DFT results

Calculations on CrV [Pm3̄m] with DFT-r2SCAN yield an atomic volume of 12.1 Å3/atom.
With DFT-r2SCAN, we obtain for Pt₂Sc₃ [P3̄m1] an atomic volume of 20.3 Å3/atom.
Calculations on Co₂YGe₂ [I4/mmm] (-3% biaxial strain in the (001) plane) with DFT-PBEsol yield an atomic volume of 14.8 Å3/atom.
With DFT-PBEsol, we obtain for ordered Mo₀.₇₅W₀.₂₅ [Pm3̄n] an atomic volume of 15.7 Å3/atom.
Calculations on V₂NbTa₂ [Amm2] with PET-MAD-S 1.6 (machine-learned potential) yield an atomic volume of 16.4 Å3/atom.
With DFT-PBEsol, we obtain for Ag₃Zr₆TiHf₂ [Cmmm] (+1.5% biaxial strain in the (001) plane) an atomic volume of 20.4 Å3/atom.
With DFT-PBEsol, we obtain for TiVCN [R3̄m] an atomic volume of 9.1 Å3/atom.
With r2SCAN+rVV10, we obtain for ordered HfS₀.₇₅Se₀.₅Te₀.₇₅ [P3m1] an atomic volume of 26.0 Å3/atom.
Calculations on ordered Sr₂Mg₀.₅Zn₀.₅AlIn₂ [P1] with DFT-r2SCAN yield an atomic volume of 27.9 Å3/atom.
Calculations on 2H-SnS2 [P-3m1] (-3% biaxial strain in the (0001) plane) with r2SCAN+D3(BJ) yield an atomic volume of 22.1 Å3/atom.
With DFT (LDA), we obtain for CdP₂ [P6₃/mmc] (remark: doubtful: it relaxed to a cell whose proportions differ from the given one's by over 8%) an atomic volume of 19.5 Å3/atom. When CdP2 (Pna21) is measured, the volume is 23.07 Å³/atom (diffraction).
Calculations on Al₅InN₆ [P31m] with DFT-r2SCAN yield an atomic volume of 11.1 Å3/atom.
With HSE12, we obtain for Sc3MoRu4 [P4/mmm] an atomic volume of 15.7 Å3/atom.
Calculations on ZnPb₂O₂BrCl [Cm] with r2SCAN+rVV10 yield an atomic volume of 20.5 Å3/atom.
Calculations on W₃Ta [P4/mmm] with DFT-HSE06 yield an atomic volume of 16.3 Å3/atom.
Calculations on Ni₂Ti [Cmcm] (-1% uniaxial strain along [010]) with DFT-HSE06 (remark: doubtful) yield an atomic volume of 12.1 Å3/atom.